tribarium silicate (Ba<sub>3</sub>SiO<sub>5</sub>) (I4/mcm, no. 140) by r2SCAN → unit cell dimension a 7.298 angstrom, c lattice constant 11.27 angstrom, ρ 5.752 g cm⁻³, average nearest-neighbour interatomic distance 2.116 angstrom [experiment: a = 7.302, c = 11.218 Å (diffraction)]
trinickel aluminide (Ni<sub>3</sub>Al) (Fm-3m, no. 225) by EAM (force field) (remark: without LO-TO splitting) → highest-frequency Γ mode without LO–TO splitting 353 1/cm
Sc2In3AlN6 (C2/m) by B1WC → calculated direct band gap 3.301 eV
SrCa2S3 (P-3m1) by mBJ → calculated energy gap 3.5 eV
ordered Sn<sub>0.1</sub>Ge<sub>0.3</sub>Si<sub>0.6</sub> (R3m, no. 160), -1.2% biaxial strain in the (0001) plane by r2SCAN → lowest ω<sub>opt</sub>(Γ) (< 0 if imaginary) 50.98 1/cm
Ag<sub>2</sub>SiTe<sub>3</sub> (Cmc2<sub>1</sub>, no. 36) by r2SCAN → hole effective mass (harmonic mean over directions) 0.520 m_e
BaPt<sub>2</sub>Cu<sub>2</sub> (I4/mmm, no. 139) by r2SCAN → ρλ figure of merit for c-axis transport 10.54 10⁻¹⁶ Ω m²
Co<sub>2</sub>NbSi<sub>2</sub> (I4/mmm, no. 139) by PET-OMat-S (machine-learned potential) → E<sub>form</sub> -0.6 eV/atom
ordered Mg<sub>0.5</sub>Hg<sub>0.5</sub>S (R-3m, no. 166) by r2SCAN → static ε<sub>r</sub> 8
Pt<sub>2</sub>RhAl (P4/mmm, no. 123) by HSE06 → N(E) within ~0.2 eV of E<sub>F</sub> 0.432 states/eV per atom, average Fermi velocity 6.664 10⁵ m/s, polycrystalline shear modulus in the Voigt-Reuss-Hill approximation 120.1 GPa, VRH-averaged elastic modulus E 310.6 GPa, elastic modulus C<sub>11</sub> 361.6 GPa, elastic modulus C<sub>12</sub> 212.6 GPa
GaAlAsBi (P3m1, no. 156) by PBEsol → volume per atom 27 Å³ per atom
RhAlF<sub>6</sub> (R-3, no. 148) by PBEsol → lowest ω<sub>opt</sub>(Γ) (< 0 if imaginary) 158.2 1/cm
TiSiC<sub>2</sub> (R3m, no. 160), +1% biaxial strain in the (0001) plane by SCAN+rVV10 → volume per atom 12 Å³ per atom
Pt<sub>3</sub>Au<sub>6</sub>ZnHg<sub>2</sub> (Cmm2, no. 35) by PET-OMat-S (machine-learned potential) → incompressibility 125 GPa
ZrHf<sub>2</sub>CuN (P4/mmm, no. 123) by HSEsol+SOC (remark: without LO-TO splitting) → highest-frequency Γ mode without LO–TO splitting 645 1/cm
BaPtGa (P-6m2, no. 187) by HSE06 → calculated energy gap 0.0 eV
PdZn<sub>3</sub> (I4/mmm, no. 139) by r2SCAN → in-plane ρλ product 9.348 10⁻¹⁶ Ω m², ρλ figure of merit for c-axis transport 17.70 10⁻¹⁶ Ω m²
Ti<sub>3</sub>Mo<sub>2</sub>Ni (P4/mmm, no. 123) by PBEsol → bulk resistivity at room temperature 30 uOhm cm
Sr2ZnO2Br2 (C2/m) by r2SCAN → hole effective mass (harmonic mean over directions) 1.817 m_e, maximum phonon frequency at Γ (simulation cell) 695.8 1/cm
VPt<sub>2</sub>Al (Fm-3m, no. 225) by HSE06 → N(E) within ~0.2 eV of E<sub>F</sub> 0.421 states/eV per atom, spin polarization near the Fermi level 15.52 %, maximum site-projected spin moment 2.097 μ_B
In<sub>4</sub>AlPSb<sub>4</sub> (I-4m2, no. 119) by HSE06 (remark: doubtful: it includes the strain energy of another functional's geometry) → E<sub>form</sub> -0.2 eV/atom
MoNb<sub>6</sub>In (Pm-3, no. 200) by PBEsol → incompressibility 188 GPa
CoIrNi<sub>2</sub>Cu<sub>8</sub> (I4/mmm, no. 139) by r2SCAN → net magnetic moment μ 0.2 μ_B/atom
rubidium tetrafluoroaurate(III) (RbAuF<sub>4</sub>) (Immm, no. 71) by r2SCAN → E<sub>form</sub> -2.0 eV/atom
RuCu2Ti (F-43m) by HSEsol → volume per atom 13 Å³ per atom
Ba<sub>4</sub>GeS<sub>5</sub> (I4, no. 79) by DSH → calculated energy gap 3.4 eV
HfTiSi (P4/nmm, no. 129), +2.4% uniaxial strain along [110], other dimensions held by TM → N(E) within ~0.2 eV of E<sub>F</sub> 0.815 states/eV per atom, E<sub>strain</sub> 7.358 meV/atom, uniaxial tensile stress (negative in compression) 6.226 GPa
hexagonal zinc monosulfide, +6.75% shear strain between [0001] and [11-20] by DD-r²SCANH → calculated energy gap 3.8 eV [experiment: unstrained ZnS (2H, P63mc): band gap 3.91 eV (2 K, gap at Gamma)]
PtNiCu<sub>2</sub> (I-4m2, no. 119) by PET-OMat-S (machine-learned potential) → incompressibility 181 GPa
Al<sub>2</sub>Si<sub>2</sub>O<sub>7</sub> (C2/m, no. 12) by SevenNet-l3i5 (machine-learned potential) → polycrystalline shear modulus in the Voigt-Reuss-Hill approximation 66.53 GPa, VRH-averaged elastic modulus E 178.3 GPa, ν<sub>VRH</sub> 0.340, v<sub>L</sub> (polycrystal) 9.069 km s⁻¹, transverse elastic wave velocity in the polycrystal 4.464 km s⁻¹, θ<sub>D</sub> from elastic constants 691.6 K
Si<sub>4</sub>GeC<sub>3</sub> (P-43m, no. 215) by rMS-RPBEl → N(E) within ~0.2 eV of E<sub>F</sub> 0.139 states/eV per atom
Co2FeGa (P4/mmm), on the lattice of Co2FeAl by LDA → net magnetic moment μ 1.2 μ_B/atom [experiment: unstrained Co2FeGa (Fm-3m): saturation moment per atom 1.3 μB (low temperature compared to Tc, SQUID magnetometry)]